Computed values

When face-centered cubic metallic silver is calculated with PBE, the B0 is 87 GPa. As measured, Ag (Fm-3m) has a bulk modulus of 105 GPa (adiabatic).

We ran PBEsol on Rb2KNbO8 (I-42m, no. 121) and found that its B0 is 32 GPa.

We ran SevenNet-0 (machine-learned potential) on HfZrRe2Si2 (Pm) and found that its B0 is 198 GPa.

We ran SevenNet-0 (machine-learned potential) on WTa3Si2Ge2 (Pm, no. 6) (remark: doubtful: it relaxed to a cell whose proportions differ from the given one's by over 8%) and found that its B0 is 178 GPa.

We ran SevenNet-0 (machine-learned potential) on ordered Sc0.75Ga0.25N (P4/mmm, no. 123) and found that its B0 is 226 GPa.

When In3La (P4/mmm, no. 123) (on the lattice of Li3La) is calculated with PET-OMAD-S (machine-learned potential), the B0 is 53 GPa.

When Mg3CdTe4 (P-43m) is calculated with PBEsol, the B0 is 38 GPa.

When AgCuCl2 (P3m1) (on the lattice of AgCuBr2) is calculated with LDA, the B0 is 24 GPa.

When In2AlPSb2 (I-4m2) is calculated with PET-OMAD-S (machine-learned potential), the B0 is 51 GPa.

When ordered Ga0.8Al0.2As0.6Sb0.4 (Cm, no. 8) is calculated with SevenNet-l3i5 (machine-learned potential), the B0 is 52 GPa.

We ran BLYP on zinc-blende cadmium(II) sulfide and found that its B0 is 46 GPa. Measurements on CdS (P63mc) find a bulk modulus of 62 GPa.

When wurtzite gallium monoarsenide is calculated with PBE, the B0 is 60 GPa. When GaAs (cubic, F-43m) is measured, the bulk modulus is 75 GPa.